First-principles data

## NaTbO2 (space group R-3m)
rMS-RPBEl results
mean atomic volume: 14.5 Å³ per atom

## Fe4ZnGa (space group C2/m), spins parallel
PBEsol results
magnetic moment: 1.46 Bohr magnetons per atom

## CuZn2AlTe4 (space group #42)
r2SCAN results
mean atomic volume: 28.0 Å³ per atom

## CdGa4P4Se (space group #160)
HSE06 results
theoretical energy gap: 2.18 eV

## Y3CuAg2Al3 (space group #189)
r2SCAN results
mean atomic volume: 20.5 Å³ per atom

## Ag2InAsTe4 (space group #82)
PBE0 results
theoretical lowest direct band-gap energy E_dir: 2.012 eV

## MnP-type tungsten monophosphide (space group #62), +1.5% uniaxial strain along [010]
PET-OMAD-S (machine-learned potential) results
mean atomic volume: 14.4 Å³ per atom
experiment: unstrained WP (Pnma): volume 14.39 Å³/atom (diffraction)

## Ca3SnNb2O9 (space group #164)
HSE06 results
density of electronic states g(E) within roughly 0.4 eV on either side of the Fermi level: 0.240 states/eV per atom

## δ-titanium(II) hydride (space group #225), +2% uniaxial strain along [110]
r2SCAN results
mass density: 3.883 g/cm^3
mean NN distance: 1.906 Å
shortest Ti nearest-neighbour distance: 1.906 Å
maximum distance from Ti to its first-shell neighbors: 1.911 Å
mean transverse normal strain: -1.147 %
experiment: unstrained TiH2 (fcc, Fm-3m): density 3.752 g/cm³

## Co2Cu3 (space group R-3m)
rVV10 results
magnetic moment: 0.64 Bohr magnetons per atom

## rhombohedral perovskite potassium metaniobate, +2% biaxial strain in the (10-10) plane
PBEsol results
strain energy: 5.811 meV/atom
direction-averaged in-plane stress σ_ip (positive for tension): 3.815 GPa

## Sc4RuCo (space group #97), at 2 GPa
HSE06 results
density of electronic states g(E) within roughly 0.2 eV on either side of the Fermi level: 0.656 states/eV per atom